Q: What does BEEF-vdW give for A15 V₃Si in #223?
A: The a-axis length is 4.700 Å.
Experimentally, it has a = 4.722 Å (A15, with 0.25% Fe, Mn).

Task: estimate the PBE0 result for InSb2S4Cl in C2/m.
Answer: calculated energy band gap 2.92 eV
Experimentally, InSb2S4Cl (C2/m) has a band gap of 1.8 eV (UV-vis diffuse reflectance).

Task: estimate the MS2 result for cubic double perovskite WZnBa₂O₆.
Answer: calculated smallest direct gap 3.38 eV

Q: What does DFT-r2SCAN give for KAl₃S₂O₁₄H₆ in #166?
A: The aggregate shear modulus is 52.2 GPa, the E (polycrystalline average) is 123 GPa, the effective isotropic Poisson ratio is 0.180, the c11 is 192 GPa, the c12 is 49.4 GPa and the c13 is 25.4 GPa.